When Ti2PdNiSi4 (space group Pm) is calculated with GGA-PBEsol, the lowest optical phonon at the zone centre (negative if imaginary) is 96.82 cm⁻¹.

We ran GGA-PBE on cadmium telluride (-4.5% uniaxial strain along [111]) and found that its lowest optical phonon at the zone centre (negative if imaginary) is 132.8 cm⁻¹.

We ran GGA-PBEsol on VCoSi (space group F-43m) (+1% biaxial strain in the (001) plane) and found that its lowest optical phonon at the zone centre (negative if imaginary) is 296.5 cm⁻¹.

We ran LDA on 4H-GeC (space group P63mc) (+2% biaxial strain in the (0001) plane, other dimensions held) and found that its lowest optical phonon at the zone centre (negative if imaginary) is 123.6 cm⁻¹.

We ran MACE-MPA-0 (machine-learned potential) on SrSi2 (space group R-3m) (on the lattice of CaSi2) and found that its lowest optical phonon at the zone centre (negative if imaginary) is 163.3 cm⁻¹.

When tin triphosphide (space group R-3m) (at 8 GPa) is calculated with GGA-PBE, the lowest optical phonon at the zone centre (negative if imaginary) is 62.84 cm⁻¹.

We ran GGA-PBEsol on marcasite-type ruthenium diarsenide and found that its lowest optical phonon at the zone centre (negative if imaginary) is 128.6 cm⁻¹.

When WAl2 (space group Fm-3m) (on the lattice of TaAl2) is calculated with GGA-PBE, the lowest optical phonon at the zone centre (negative if imaginary) is 219.0 cm⁻¹.

We ran GGA-PBE on CaGaGeH (space group P3m1) (+1% biaxial strain in the (0001) plane) and found that its lowest optical phonon at the zone centre (negative if imaginary) is 130.7 cm⁻¹.

When CuAu-I ordered InGaAs2 (space group P-4m2) is calculated with r²SCAN, the lowest optical phonon at the zone centre (negative if imaginary) is 70.88 cm⁻¹.

We ran GGA-PBE on InGaAlP3 (space group P3m1) and found that its lowest optical phonon at the zone centre (negative if imaginary) is 59.19 cm⁻¹.

When a sheet of In2SeS (-1% biaxial strain in its plane) is calculated with GGA-PBE, the lowest optical phonon at the zone centre (negative if imaginary) is 39.80 cm⁻¹.

We ran GGA-PBEsol on Bi2OSeCl2 (space group P-4m2) and found that its lowest optical phonon at the zone centre (negative if imaginary) is -93.36 cm⁻¹.

When Sr6CN2Se (space group P4/mmm) is calculated with GGA-PBEsol, the lowest optical phonon at the zone centre (negative if imaginary) is -178.5 cm⁻¹.

When zinc-blende BP (space group F-43m) (-3% biaxial strain in the (001) plane) is calculated with LDA, the lowest optical phonon at the zone centre (negative if imaginary) is 865.0 cm⁻¹.

When cadmium(II) chloride (space group R-3m) (+1.5% uniaxial strain along [1-100]) is calculated with LDA, the lowest optical phonon at the zone centre (negative if imaginary) is 143.1 cm⁻¹.

When PdMg3 (space group Pm-3m) is calculated with GGA-PBEsol, the lowest optical phonon at the zone centre (negative if imaginary) is 122.0 cm⁻¹.

We ran GGA-PBE on PtPdGa2 (space group P4/mmm) (on the lattice of PtNiGa2) and found that its lowest optical phonon at the zone centre (negative if imaginary) is 61.48 cm⁻¹.

We ran GGA-PBE on Sc2PtLi (space group Fm-3m) and found that its lowest optical phonon at the zone centre (negative if imaginary) is 133.6 cm⁻¹.

When cubic Laves phase NaPt2 (at 2.5 GPa) is calculated with GGA-PBE, the lowest optical phonon at the zone centre (negative if imaginary) is 68.94 cm⁻¹.

When iridium triantimonide (space group Im-3) (-1.6% uniaxial strain along [111]) is calculated with SevenNet-0 (machine-learned potential), the lowest optical phonon at the zone centre (negative if imaginary) is 51.05 cm⁻¹.

We ran MACE-MPA-0 (machine-learned potential) on Nb5CN4 (space group P-6m2) and found that its lowest optical phonon at the zone centre (negative if imaginary) is 80.00 cm⁻¹.

We ran GGA-PBEsol on AlB2-type molybdenum diboride (+0.75% shear strain between [0001] and [11-20]) (remark: doubtful: differences from other cells or methods may come from unequal k-meshes, smearings or other settings) and found that its lowest optical phonon at the zone centre (negative if imaginary) is 295.1 cm⁻¹.

When ScAlAs2 (space group P4/mmm) is calculated with GGA-PBEsol, the lowest optical phonon at the zone centre (negative if imaginary) is -38.50 cm⁻¹.

When ordered Hf0.5Zr0.5S1.5Se0.5 (space group P3m1) (+3.6% biaxial strain in the (0001) plane) is calculated with MACE-MPA-0+D3(BJ) (machine-learned potential), the lowest optical phonon at the zone centre (negative if imaginary) is 21.13 cm⁻¹.

When ordered Cs0.5Rb0.5GeI3 (space group Pm) is calculated with GGA-PBEsol, the lowest optical phonon at the zone centre (negative if imaginary) is 21.47 cm⁻¹.

We ran GGA-PBEsol on nickel diarsenide (space group C2/c) (+2% uniaxial strain along [001]) and found that its lowest optical phonon at the zone centre (negative if imaginary) is 34.76 cm⁻¹.

We ran MACE-MPA-0 (machine-learned potential) on InAlSb2 (space group R3m) (at 1.5 GPa) and found that its lowest optical phonon at the zone centre (negative if imaginary) is 38.19 cm⁻¹.

As measured, unstrained SiC (P63mc) has an electronic permittivity of 6.51 (in the basal plane, long-wavelength limit of Cauchy fit to measured indices). When 2H-silicon carbide (-2% uniaxial strain along [1-100]) is calculated with GGA-PBE, the lowest optical phonon at the zone centre (negative if imaginary) is 254.9 cm⁻¹ and the mean electronic relative permittivity is 7.057.

We ran LDA on Bi2PbSnO6 (space group R-3) and found that its lowest optical phonon at the zone centre (negative if imaginary) is 66.70 cm⁻¹.

When Si2CGe (space group P-4m2) (+2% biaxial strain in the (001) plane) is calculated with PET-OMAD-S (machine-learned potential), the lowest optical phonon at the zone centre (negative if imaginary) is 170.5 cm⁻¹.

When a two-dimensional crystal of TaWMoS6 is calculated with GGA-PBEsol, the lowest optical phonon at the zone centre (negative if imaginary) is 92.07 cm⁻¹.